With DFT-r2SCAN, we obtain for tetragonal Ca3SnTe4 (P4/mmm) a density of 4.77 g/cm³, an energy above competing phases of 11 meV/atom and a cohesive energy of 3.82 eV/atom. With DFT-r2SCAN, we obtain for rhombohedral Ti3N2 (R-3c) a shear modulus of 143 GPa and a Young's modulus of 359 GPa. Measurements on Cu6GeWS8 (P63mc) find a volume of 18.98 Å³/atom (diffraction). With DFT-r2SCAN, we obtain for hexagonal Cu6GeWS8 (P63mc) a volume of 18.9 Å³ per atom. With DFT-HSE06, we obtain for BaCaGaF7 (P2/c) a calculated band gap of 8.53 eV. Calculations on the (001) face of monoclinic Zr4BN2 (C2/m) (slab: large) with BEEF-vdW, on RPBE's structures yield an adsorption energy of CO by BEEF-vdW of -2.42 eV. With the study of adsorption in BEEF-vdW (on RPBE's structures), we obtain for the (31-1) face of monoclinic Ta2Cr2C3 (C2/m) a spread of the adsorption energy of O over BEEF-vdW's ensemble of 0.35 eV. Calculations on rhombohedral LuScN2 (R-3m) with DFT-r2SCAN yield a magnetic moment of 0.00 μB per atom. With r2SCAN+rVV10, we obtain for the (100) surface of Si3As4 (P-43m) an ionization energy of 5.16 eV.